## baddeleyite-type TiO2 (space group P21/c), +1.5% biaxial strain in the (001) plane
B3PW91 results
calculated band gap: 4.0 eV
measured: unstrained TiO2 (phase not stated): band gap 3.2 eV (pure)

## tetragonal ordered CdTe0.5S0.5 (space group P-4m2, no. 115)
PBEsol+D3 results
volume: 29 Å³ per atom

## Ga8Sb5As3 (space group I-4m2)
GGA-PBEsol results
mean lattice thermal conductivity at 300 K: 17.37 W/(m K)
lattice thermal conductivity across the c axis at 300 K: 17.26 W/(m K)
lattice thermal conductivity along the c axis at 300 K: 17.58 W/(m K)
mean lattice thermal conductivity at 300 K with a single isotope of each element: 17.61 W/(m K)

## cubic NbMn (space group Pm-3m, no. 221)
LDA results
elastic constant C44: 65.71 GPa
Poisson's ratio (Hill average): 0.332
longitudinal speed of sound in a polycrystal: 6.503 km/s
transverse speed of sound in a polycrystal: 3.261 km/s
elastic Debye temperature: 457.1 K

## tetragonal ordered Cs1.5Rb0.5S (space group P-4m2, no. 115)
PET-OMat-S (machine-learned potential) results
formation energy: -1.0 eV per atom

## LiLaSe2 (space group P-3m1)
r²SCAN results
mean electron effective mass: 0.72 electron masses

## HfTi3C2N2 (space group I4/mmm)
GGA-PBEsol results
bulk modulus: 274 GPa

## orthorhombic YCoAl2 (space group Cmcm, no. 63), ε_[100] = +1%, uniaxial
r²SCAN results
longest distance from Al to its first shell of neighbours: 2.774 Å
mean transverse strain: -0.349 %

## hexagonal TaRhCo (space group P6_3/mmc, no. 194), under biaxial strain of +3% in the (0001) plane
PBEsol+SOC results
calculated band gap: 0.0 eV

## Sn3P4 (space group P-43m), on the lattice of Ge3P4
r²SCAN results
mean distance to the nearest neighbour: 2.461 Å
mean distance from the Sn site to its 4 nearest neighbours: 2.461 Å

## cubic tantalum (Ta) (space group Im-3m, no. 229), ε_[111] = -1.2%, uniaxial
AM05+SOC results
volume: 18 Å³ per atom
measured: unstrained Ta (Im-3m): volume 18.01 Å³/atom (diffraction)

## triclinic Sb2OSeS (space group P1, no. 1)
GGA-PBEsol results
remark: without LO-TO splitting
highest zone-center phonon frequency: 592 cm⁻¹

## trigonal PbHgBe2Te4 (space group P3m1, no. 156)
LDA results
density of states within about 0.2 eV of the Fermi level: 0.232 states/eV per atom

## tetragonal AgZn2InSe4 (space group I-42m, no. 121), under biaxial strain of -3% in the (001) plane
HSE06 results
calculated band gap: 1.4 eV

## LiCuAl2Se4 (space group I-42m)
sX-LDA results
mean electron effective mass: 0.21 electron masses

## trigonal KNaPH (space group P3m1, no. 156)
GGA-PBEsol results
mean electron effective mass: 0.27 electron masses

## Zr2PbGeS6Se2 (space group Cm)
rVV10 results
bulk modulus: 27 GPa

## KNa3Te2 (space group P-4m2)
DSH results
calculated band gap: 3.6 eV

## rhombohedral ordered MgS0.5Se0.5 (space group R-3m, no. 166)
GW (G₀W₀@PBE) results
calculated band gap: 3.3 eV

## BaYCuSe3 (space group Cmcm)
vdW-DF-cx results
remark: doubtful: it includes the strain energy of another functional's geometry
formation energy: -1.7 eV per atom

## tetragonal Al4AsS3 (space group I4/mmm, no. 139), ε_[001] = +3.6%, uniaxial
r²SCAN results
density of states within about 0.2 eV of the Fermi level: 0.304 states/eV per atom
energy relative to the unstrained cell: 6.849 meV/atom
uniaxial stress, positive in tension: 3.250 GPa

## tetragonal Ta8Si3C (space group P422, no. 89)
r²SCAN results
volume: 15 Å³ per atom

## Ba2CaSb2 (space group P-3m1)
GGA-PBEsol results
elastic constant C33: 49.64 GPa
elastic constant C44: 14.77 GPa
Poisson's ratio (Hill average): 0.348
longitudinal speed of sound in a polycrystal: 2.991 km/s
transverse speed of sound in a polycrystal: 1.443 km/s
elastic Debye temperature: 141.8 K

## CsRb2NbSe3Te (space group Cm), +2% uniaxial strain along [010]
HSE06 results
volume: 41 Å³ per atom